Simulation summary

Within r²SCAN, BaAg₂Au (R3m) is found to have a unscreened plasma energy of free electrons of 4.09 eV, a least unscreened plasma energy over polarisations of 2.42 eV, a lowest plasmon of 7.09 eV, a plasmonic quality −ε1/ε2 at 633 nm of 0.80, a sunlight absorbed by an opaque piece of 41 % and a daylight through a 10 nm film of 47 %.
Within r²SCAN, Sr₄Mg₃Zn (P4/mmm) is found to have an electrons per atom (filled shells, Zn 3d) of 10 and a band centre from the Fermi level (filled shells, Zn 3d) of -7.12 eV.
Within HSE06, Ce₅Nd₃N₈ (R-3m) (remark: 4f levels left out) is found to have a calculated band gap of 0.00 eV.
Within r2SCAN+rVV10, CsMg₄AsP₂ (P4/mmm) is found to have an electron mass (in the ab plane) of 0.35 m_e and an electron mass (along c) of 0.40 m_e.
When B8S16 (P21/c) is measured, the volume is 21.33 Å³/atom (diffraction). B₈S₁₆ (P2₁/c) was studied in r2SCAN+rVV10, where its volume equals 20.8 Å³/atom.
Within r2SCAN+rVV10 shifted to the HSE06 gap, C13H24OS2 (P21) is found to have an onset of direct absorption at 1 per μm of 5.79 eV, a calculated onset above band gap of 0.08 eV, an onset of direct absorption at 10 per μm of 5.89 eV, a direct absorption at 589 nm of 0.00 per μm and an efficiency of an ideal solar cell 0.5 μm thick by direct absorption of 0.0 %.
LaBi2O4Te (P4/mmm) was studied in r²SCAN, where its mean Bader basin volume (La) equals 17.5 Å³, its mean Bader basin volume (Bi) equals 21.7 Å³, its mean Bader basin volume (O) equals 13.9 Å³ and its mean Bader basin volume (Te) equals 44.2 Å³.
Within r2SCAN+rVV10, Sr₂Sn₂As₂P (C2/m) is found to have a plasma frequency of 2.73 eV, a rms Fermi velocity of 6.51 ×10⁵ m/s, a resistivity times mean free path of 44.0 ×10⁻¹⁶ Ω m², a lowest plasma frequency of 1.49 eV, a highest plasma frequency of 3.73 eV and a resistivity times mean free path along best axis of 25.6 ×10⁻¹⁶ Ω m².